Computed values

When L12 PtCu3 is calculated with r2SCAN+rVV10, the V/N is 12 Å³/atom.

We ran LDA on V10AgAu in C2/m and found that its density of electronic states g(E) within roughly 0.4 eV on either side of the Fermi level is 1.206 states/eV per atom.

When Nb2Cr3Mo in R-3m, No. 166 (-0.5% biaxial strain in the (0001) plane) is calculated with PET-OMat-S (machine-learned potential), the lowest ω_opt(Γ) (< 0 if imaginary) is 151.3 cm⁻¹.

When CsNaS2 in Imm2 is calculated with HSE06, the theoretical density is 2.378 g/cm3, the mean distance to the closest neighbouring atom is 2.613 Å, the lattice parameter a is 4.577 Å, the b lattice parameter is 7.581 Å, the c is 8.854 Å and the mean bond length between the Na site and its 6 nearest neighbours is 3.179 Å.

We ran HISS on TaGeSb in P4/nmm, No. 129 and found that its theoretical energy gap is 0.0 eV.

We ran HSEsol on TaGe2 in P6_222, No. 180 and found that its theoretical energy gap is 0.0 eV. As measured, it has a band gap of 0 eV (C40, a metal, no gap).

We ran HSE06 on TaSi2C3 in Imm2 and found that its incompressibility is 222 GPa.

We ran rMS-RPBEl on Mn2VO4 in C2/m, No. 12 (remark: not the ground state) and found that its net magnetic moment μ is 1.6 μB/atom.

We ran rVV10 on ordered W0.25Mo0.75S2 in P-6m2, No. 187 (+1.12% shear strain between [1-100] and [0001]) (remark: without LO-TO splitting) and found that its top zone-centre optical mode is 446 cm⁻¹.

When MgY2F8 in C2/m, No. 12 is calculated with MGGAC, the theoretical E_g^dir is 8.548 eV.

We ran SG4 on LaHf2Ga2 in I4/mmm, No. 139 and found that its density of electronic states g(E) within roughly 0.2 eV on either side of the Fermi level is 1.140 states/eV per atom.

When AgMn2GaSe4 in I-42m, No. 121 is calculated with r²SCAN (remark: not the ground state; without LO-TO splitting), the top zone-centre optical mode is 239 cm⁻¹.

We ran HSE06 on HfPt in P4/nmm and found that its lowest ω_opt(Γ) (< 0 if imaginary) is 64.13 cm⁻¹.

When MnAl in P4/mmm, No. 123 (at 15 GPa) is calculated with PBEsol (remark: doubtful: the cells may differ in a second way, such as a distortion that only some of them made, so their differences needn't come from the stated change), the lattice parameter a is 2.840 Å and the c is 2.840 Å. Experiment gives MnAl (τ, tetragonally distorted CsCl type, P4/mmm) at ambient pressure a = 2.77, c = 3.54 Å.

We ran PBEsol on AgCu2Al in P4/mmm, No. 123 and found that its elastic tensor component C13 is 136.2 GPa, its elastic tensor component C33 is 155.0 GPa, its elastic tensor component C44 is 90.96 GPa, its direction-averaged Drude plasma frequency is 8.597 eV, its in-plane Drude plasma frequency is 8.535 eV and its intraband plasma frequency ω_p (E ∥ c) is 8.717 eV.

We ran MACE-MPA-0 (machine-learned potential) on Sc3Pt2In in P4/mmm, No. 123 and found that its incompressibility is 97 GPa.

We ran GW (G0W0@r2SCAN) on AgHg2AlTe4 in I-42m, No. 121 (at 1.5 GPa) and found that its theoretical energy gap is 1.0 eV.

We ran HSE06 on Zn3Ta2O8 in Cmce, No. 64 and found that its theoretical energy gap is 5.2 eV. Experimentally, Zn3Ta2O8 (C2/c) has a band gap of 4.5 eV (powder, UV-Vis diffuse reflectance).

When ordered Sn0.25Ge0.75S in P3m1, No. 156 is calculated with LDA, the V/N is 22 Å³/atom.

We ran r²SCAN on BaLa2Cd in P4mm and found that its ΔE_f is -0.1 eV atom⁻¹.

We ran AFQMC on KNa2CuO2 in I4/mmm, No. 139 and found that its crystal binding energy relative to isolated atoms is 3.262 eV atom⁻¹.

When Zr2Ag3 in P4/nmm, No. 129 is calculated with PET-MAD-S 1.6 (machine-learned potential), the lowest ω_opt(Γ) (< 0 if imaginary) is 51.48 cm⁻¹.

We ran r2SCAN+SOC on Ca2La4CoNi3 in Cm, No. 8 (+1% biaxial strain in the (001) plane) and found that its density of electronic states g(E) within roughly 0.2 eV on either side of the Fermi level is 0.812 states/eV per atom, its strain energy is 1.213 meV/atom and its direction-averaged in-plane stress σ_ip (positive for tension) is 0.747 GPa.

When Ru3AgNi2 in P3m1, No. 156 is calculated with PBEsol, the density of electronic states g(E) within roughly 0.2 eV on either side of the Fermi level is 1.104 states/eV per atom, the spin polarisation of the electronic states near the Fermi level is -34.16 %, the G_VRH is 102.1 GPa, the aggregate Young's modulus Y (VRH) is 268.0 GPa, the elastic tensor component C11 is 437.9 GPa and the elastic tensor component C12 is 172.1 GPa.